Calculated properties

Within DFT-PBEsol, Lu in P63/mmc (2 GPa) is found to have a min. optical phonon freq. at Γ (imag. as negative) of 75.11 cm-1, a ρab (phonon-limited, 300 K) of 51.25 μΩ cm, an e-ph resistivity at room temperature (I ∥ c) of 23.88 μΩ cm, a λ of 0.600 and an average distance an electron travels between collisions at room temperature of 2.696 nm. Experimentally, Lu (P63/mmc) at ambient pressure has a resistivity of 76.6 μΩ cm (in the basal plane, 295 K, handbook value), a resistivity of 34.7 μΩ cm (single crystal, along c, 298 K) and an electron–phonon coupling constant of 0.31.

B2 MgAu was studied in optB88-vdW, where its average volume per atom equals 18.0 A^3/atom. In experiments on it, the volume is 17.31 Å³/atom (diffraction).

HgAl2S4 in I-4 was studied in PW91, where its average electron effective mass equals 0.26 m0.

antiperovskite Ca3GeN was studied in PW91, where its bulk modulus B0 equals 57 GPa.

2H-AgAlO2 (2 GPa) was studied in HSE06@PBE, where its computed electronic band gap equals 2.91 eV. Experiment gives AgAlO2 (β, cristobalite type) at ambient pressure a band gap of 2.83 eV.

Within DFT-PBEsol, TiWRhCu in P4mm is found to have a min. optical phonon freq. at Γ (imag. as negative) of 162.7 cm-1.

AuPd2In in P-3m1 was studied in PET-MAD-S 1.6 (machine-learned potential), where its formation energy from the elements equals -0.26 eV atom⁻¹.

hexagonal TaSi2 was studied in DFT (LDA), where its density of states within about 0.2 eV of the Fermi energy equals 0.361 states/eV per atom.

Within DFT-PBE, rock-salt NaH (3 GPa) (remark: without LO-TO splitting) is found to have an ω_max(Γ) of 602 cm-1. Experiment gives NaH (Fm-3m) at ambient pressure a highest zone-centre phonon of 500.3 cm⁻¹ (powder, zone-centre TO phonon).

NbWCN in P3m1 was studied in AM05, where its density of states within about 0.2 eV of the Fermi energy equals 0.247 states/eV per atom and its average Fermi velocity equals 3.934 10⁵ m/s.

body-centered cubic Na (6 GPa) was studied in EAM (force field), where its average volume per atom equals 25.7 A^3/atom. In the lab, Na (Im-3m) at ambient pressure shows a volume of 37.98 Å³/atom (78 K, diffraction).

Pd in Fm-3m (+2.25% biaxial strain in the (001) plane) was studied in GFN1-xTB (tight binding), where its average volume per atom equals 15.8 A^3/atom. In the lab, unstrained Pd (Fm-3m) shows a volume of 14.71 Å³/atom (diffraction).

Within PET-OMAD-S (machine-learned potential), HfMg2B6 in R-3m is found to have an average volume per atom of 9.6 A^3/atom.

hcp Y in P63/mmc was studied in AM05, where its (ρλ)_ab equals 14.64 10⁻¹⁶ Ω m² and its c-axis resistivity scaling figure of merit (ρ0λ) equals 6.310 10⁻¹⁶ Ω m².

Within DFT (r2SCAN), wurtzite Si0.5Ge0.5 in P63mc (+1.2% biaxial strain parallel to (0001)) is found to have an average volume per atom of 21.7 A^3/atom.

ordered CdS0.5Se0.5 in P3m1 was studied in DFT (LDA), where its average volume per atom equals 25.6 A^3/atom.